{"formula": "gadolinium oxyselenide", "sg": "P-3m1, #164", "case": "(11-20)-oriented surface, d_slab = 7.7 Å", "xc": "PBEsol", "computed electronic band gap [eV]": 1.55, "lab value": "bulk Gd2O2Se (P-3m1): band gap 3.6 eV (powder)"}
{"formula": "zinc-blende SiGe", "sg": "F-43m", "case": "(110) surface, 7.8 Å film, hydrogen-capped", "xc": "rSCAN", "computed electronic band gap [eV]": 1.47, "lab value": "Si0.5Ge0.5 (alloy, amorphous): optical gap 1.43 eV (film, hydrogenated a-Si,Ge:H, about 50 at.% Ge, magnetron sputtered, Tauc plot)"}
{"formula": "hexagonal Li3Sb", "sg": "P63/mmc", "case": "(0001) surface, 4.2 Å film", "xc": "PBE0@PBE", "computed electronic band gap [eV]": 2.40, "lab value": "Li3Sb (hexagonal, P63/mmc): band gap 1.0 eV (n-type)"}
{"formula": "In₂AlN₃", "sg": "Imm2, #44", "xc": "HSE06@PBE", "computed electronic band gap [eV]": 1.58}
{"formula": "CdZnO₂", "case": "(11-20) film, ~8 Å thick, indexed on the ordered crystal's axes, outermost Cd replaced by Hg", "xc": "r2SCAN", "computed electronic band gap [eV]": 1.39}
{"formula": "Cd2SnGeO6", "sg": "R3", "xc": "PBE", "computed electronic band gap [eV]": 0.92}
{"formula": "4H-gallium selenide", "xc": "LDA", "computed electronic band gap [eV]": 0.58, "lab value": "GaSe (P63mc): band gap 2.3 eV (film, 3 layers, 77 K, scanning tunnelling spectroscopy)"}
{"formula": "Cd₂HF₃", "sg": "Pn-3m, #224", "xc": "PBEsol", "computed electronic band gap [eV]": 2.65}
{"formula": "carbon", "sg": "Fd-3m, #227", "xc": "PBEsol", "computed electronic band gap [eV]": 4.02, "lab value": "band gap 5.33 eV (diamond, 298 K)"}
{"formula": "scandium chloride", "sg": "R-3, #148", "case": "sheet, 2-layer slab", "xc": "LDA", "computed electronic band gap [eV]": 3.67}
{"formula": "GeSiO₄", "sg": "Cmmm, #65", "case": "(010)-oriented surface, d_slab = 6.1 Å", "xc": "PBEsol", "computed electronic band gap [eV]": 2.54}
{"formula": "tin disulfide", "sg": "Fd-3m, #227", "xc": "LDA", "computed electronic band gap [eV]": 0.94, "lab value": "SnS2 (2H polytype, hexagonal layered, P-3m1): band gap 2.25 eV (single crystal, 300 K, FTIR optical absorption)"}
{"formula": "BiSbSTe₂", "sg": "C2/m, #12", "case": "sheet, 2-layer slab", "xc": "PBE+D3(BJ)", "computed electronic band gap [eV]": 0.49}
{"formula": "hexagonal GST124", "sg": "R-3m, #166", "case": "sheet, 2-layer slab", "xc": "PBE+D2", "computed electronic band gap [eV]": 0.37}
{"formula": "GeCSi6", "sg": "Cm", "case": "(010) surface, 5.6 Å film", "xc": "PBE", "computed electronic band gap [eV]": 0.00}
{"formula": "D019 Fe₃Ga", "sg": "P6₃/mmc, #194", "case": "(0001)-oriented surface, d_slab = 8.2 Å", "xc": "r2SCAN", "computed electronic band gap [eV]": 0.00}
{"formula": "KBa₂AsBr₂", "sg": "Amm2, #38", "xc": "SCAN", "computed electronic band gap [eV]": 1.37}
{"formula": "Mg₃HgSTe₃", "sg": "P3m1, #156", "case": "(11-20)-oriented surface, d_slab = 6.7 Å", "xc": "HSE06@PBE", "computed electronic band gap [eV]": 2.63}
{"formula": "ilmenite sodium antimonate", "sg": "R-3, #148", "case": "(11-20)-oriented surface, d_slab = 5.3 Å", "xc": "PBEsol", "computed electronic band gap [eV]": 2.32, "lab value": "bulk NaSbO3 (ilmenite, R-3): band gap 3.6 eV"}
{"formula": "As₃N₅", "sg": "Imm2, #44", "xc": "PBEsol", "computed electronic band gap [eV]": 1.05}
{"formula": "Sn₂PtS₂Se₄", "sg": "Cm, #8", "case": "sheet, 2-layer slab", "xc": "HSE06@PBE", "computed electronic band gap [eV]": 1.35}
{"formula": "barium sulfide", "case": "(110) film, roughly 11 angstroms thick", "xc": "HSE06@PBE", "computed electronic band gap [eV]": 2.59}
{"formula": "Al₅GaPAs₂Sb₃", "sg": "Pm, #6", "xc": "HSE06", "computed electronic band gap [eV]": 1.25}
{"formula": "W₃Ta₂MoB₂P₂", "sg": "Pm, #6", "xc": "TPSS", "computed electronic band gap [eV]": 0.00}